Simulation summary

At the DFT-PBEsol level, cadmium mercury selenide (Cd4HgSe5) in I4/mmm shows a cell volume per atom of 22.5 A^3/atom.
According to DFT (r2SCAN), intermetallic ScPd2Ga7 in I4/mmm has a cell volume per atom of 17.2 A^3/atom.
At the DFT-PBEsol level, CsTaN2O8 in C2/m shows a cell volume per atom of 14.0 A^3/atom.
According to DFT-PBEsol, magnesium zirconium titanium oxide (Mg2ZrTiO6) in R3 (+3% equibiaxial strain in (11-20)) has a cell volume per atom of 11.2 A^3/atom.
At the rev-vdW-DF2 level, manganic chloride (MnCl3) in R-3 shows a cell volume per atom of 22.4 A^3/atom.
According to DFT (r2SCAN), Ge3SiC2 in Cm (under 7.5 GPa) has a cell volume per atom of 14.0 A^3/atom.
According to PET-OMat-S (machine-learned potential), intermetallic Y4PdAu2Zn in R-3m (under uniaxial strain of -2% in the [11-20] direction) has a cell volume per atom of 22.7 A^3/atom.
According to DFT (r2SCAN), potassium mercury bromide (KHgBr3) in Pm-3m has a cell volume per atom of 34.4 A^3/atom.
At the MACE-MPA-0 (machine-learned potential) level, Zr3TiO8 in P-43m (-1.2% biaxial strain in the (001) plane) shows a cell volume per atom of 11.2 A^3/atom.
According to DFT (LDA), cobalt bismuth oxide (CoBiO3) in Pm-3m (remark: doubtful) has a cell volume per atom of 10.6 A^3/atom.
At the DFT (LDA) level, manganese mononitride (MnN) in I4/mmm (+1% equibiaxial strain in (001)) shows a cell volume per atom of 8.2 A^3/atom.
According to DFT (r2SCAN), orthorhombic-I zirconium(IV) oxide (+0.8% equibiaxial strain in (001)) has a cell volume per atom of 11.4 A^3/atom. When unstrained ZrO2 (P21/c) is measured, the volume is 11.88 Å³/atom (diffraction).